compound; symmetry; case; lab value; functional; remark; result
trigonal VSnLiF6; No. 149; -; -; PBE+U; -; maximum atom-resolved spin moment 1.890 Bohr magnetons
SnSi4Ge5; Cm; -; -; LAK; -; CBM effective mass 0.26 m_0
trigonal Ga2InScO6; No. 164; -; -; r²SCAN; -; formation energy per atom -2.47 eV/atom
tetragonal Sc8O8STe3; No. 123; -; -; GGA-PBEsol; -; formation energy per atom -2.87 eV/atom
tetragonal Cd2SeTe; No. 115; -2.4% isotropic strain within the (001) plane; -; PBE+SOC; without LO-TO splitting; highest-frequency Γ mode without LO–TO splitting 168 cm⁻¹
monoclinic Pt4GeSi3; No. 6; -; -; LAK; doubtful: it includes the strain energy of another functional's geometry; formation energy per atom -0.55 eV/atom
trigonal Sn4In2NiPd; No. 164; -; -; GGA-PBEsol; -; "density 7.976 g/cc; mean nearest-neighbour distance 2.688 Å; unit cell dimension a 4.414 Å; lattice parameter c 10.73 Å; In-site bond length averaged over the 8 nearest neighbours 2.969 Å"
tetragonal CuMo; No. 123; -; -; GGA-PBE; -; V/N 14.1 Å³/atom
Cd2AsCl; R3m; -; -; LDA; -; V/N 27.3 Å³/atom
NbMoCSi; P3m1; -; -; GGA-PBEsol; -; formation energy per atom -0.26 eV/atom
orthorhombic Mo2W2Nb3; No. 42; +0.75% isotropic strain within the (001) plane; -; LDA; -; density of states N(E) averaged over approximately EF ± 0.2 eV 0.668 states/eV per atom
orthorhombic SnCdLa2; No. 38; -; -; GGA-PBEsol; -; computed bandgap energy 0.00 eV
hexagonal Ba6GeN2Te; No. 187; -; -; GGA-PBE; -; V/N 33.9 Å³/atom
orthorhombic Nb2O5 (niobium pentoxide); No. 55; -; Nb2O5 (orthorhombic T-phase, Pbam): band gap = 3.42 eV (powder, UV-vis spectroscopy); GGA-PBEsol; -; computed minimum vertical band gap 2.524 eV
orthorhombic WGe2SiO8; No. 71; +1.2% isotropic strain within the (001) plane; -; PET-MAD-S 1.6 (machine-learned potential); -; V/N 9.7 Å³/atom
tetragonal Zn2SeTe; No. 115; -; ZnSe0.5Te0.5 (alloy, F-43m): band gap = 2.3 eV; GGA-PBE; -; computed bandgap energy 0.85 eV
monoclinic CuCoZr2; No. 6; -; -; EAM (force field); doubtful: it relaxed to a cell whose proportions differ from the given one's by over 8%; lowest zone-centre optic mode frequency (negative when imaginary) 94.04 cm⁻¹
trigonal PtPdPI; No. 156; fixed PdPtAsI cell; -; GGA-PBE; -; computed bandgap energy 0.00 eV
GeS (germanium monosulfide); -; ultrathin sheet, fixed GeSe cell; -; HSE; -; computed minimum vertical band gap 2.422 eV
orthorhombic CuCoSi2; No. 31; fixed CoCuGe2 cell; -; GGA-PBEsol; -; computed bandgap energy 0.00 eV
BiSb5Te9; -; sheet, +2% uniaxial strain along a shortest lattice vector, other dimensions held; -; HSE06@PBE; -; CBM depth below vacuum 4.38 eV
YInSnMoS8; I-4m2; -; -; SCAN; doubtful; density of states N(E) averaged over approximately EF ± 0.4 eV 0.121 states/eV per atom
wurtzite boron nitride; -; -; BN (hexagonal layered (hBN), P63/mmc): size of the birefringence = 0.9 (single crystal, at 250 nm, optically negative, imaging spectroscopic ellipsometry); GGA-PBEsol; doubtful; signed birefringence (nε − nω) 0.035
orthorhombic Pt2MoTa; No. 25; -; -; GGA-PBEsol; -; "density of states N(E) averaged over approximately EF ± 0.2 eV 0.477 states/eV per atom; Fermi-surface average of vF 5.113 10⁵ m/s"